formula & space group & functional & theoretical band gap [eV] & experiment \\
\hline
rock-salt RbH & Fm-3m & HSE06 & 3.6 & optical gap = 4.91 eV (at an unstated temperature, by optical transmission) \\
Zr2HfCN2 & No. 164 & r²SCAN & 0.0 & - \\